Calculated properties

Q: What does RPBE give for AlInNSb in P3m1 (remark: doubtful)?
A: The avg. Fermi velocity vF is 4.125 10⁵ m/s.

Task: estimate the PBE result for wurtzite CdS in P63mc (remark: without LO-TO splitting).
Answer: ω_max(Γ) 281 cm-1
As measured, CdS (F-43m) has a highest zone-centre phonon of 246 cm⁻¹ (film, 4.1 nm, 100 K, in situ resonant Raman).

Task: estimate the PBEsol result for MgO3Si in Cm.
Answer: Voigt–Reuss–Hill shear modulus 38.27 GPa, VRH Young's modulus 99.58 GPa, isotropic Poisson ratio (VRH) 0.301, longitudinal wave speed cL in a polycrystal 6.322 km s⁻¹ and transverse sound velocity vt of the polycrystalline aggregate 3.372 km s⁻¹
When MgO3Si (Pnma) is measured, the longitudinal speed of sound is 11.03 km/s (isotropic average of Brillouin elastic constants). When MgO3Si (bridgmanite (perovskite)) is measured, the shear modulus is 175 GPa (polycrystal, 298 K, Brillouin scattering). When MgO3Si (bridgmanite, Pnma) is measured, the transverse speed of sound is 6.69 km/s. When MgO3Si (enstatite, Pbca) is measured, the Poisson's ratio is 0.22. When MgO3Si (phase not stated) is measured, the Young's modulus is 90 GPa (ceramic).

Q: What does r2SCAN give for hcp Cu in P63/mmc?
A: The density of states N(E) averaged over approximately EF ± 0.2 eV is 0.310 states/eV per atom, the avg. Fermi velocity vF is 10.09 10⁵ m/s, the Voigt–Reuss–Hill shear modulus is 53.41 GPa, the VRH Young's modulus is 144.2 GPa, the elastic stiffness c11 is 237.2 GPa and the elastic stiffness c12 is 143.1 GPa.
Experimentally, Cu (fcc, Fm-3m) has a shear modulus of 45 GPa and a Young's modulus of 125 GPa (298 K).

Q: What does Buckingham (force field) give for rutile TiO2 in P42/mnm (+2% uniaxial strain along [001])?
A: The E_strain is 4.497 meV/atom and the σ_uniaxial (tensile > 0) is 7.118 GPa.

Q: What does RPBE give for Au in Fm-3m?
A: The bulk modulus is 122 GPa.
In the lab, Au (Fm-3m) shows a bulk modulus of 173.5 GPa (fcc, 298 K).

Task: estimate the rev-vdW-DF2 result for SnGeO2 in P4/nmm (-0.75% biaxial strain in the (001) plane).
Answer: computed VBM–CBM gap 0.82 eV

Task: estimate the LDA result for BaO6PbZr2 in I4mm (remark: doubtful: it includes the strain energy of another functional's geometry).
Answer: heat of formation -3.23 eV/atom

Q: What does HSE06@PBE give for AlB7P8 in Pmm2?
A: The computed Eg^dir is 1.187 eV.

Task: estimate the r2SCAN result for Sn3Ge3As8 in R-3m (at 2 GPa).
Answer: dilatation ΔV/V -3.019 %

Task: estimate the PBEsol result for alpha-N4Si3 in P31c (biaxial ε∥ = -2.4%, (0001) plane).
Answer: static relative permittivity 8.3
Experiment gives unstrained N4Si3 (α, P31c) a static permittivity of 7.68 (CVD, at 35 GHz, density 3.15 g/cm3).

Task: estimate the PET-OMat-S (machine-learned potential) result for Nb3VO8 in Cmmm.
Answer: cell volume per atom 12.1 Å³ per atom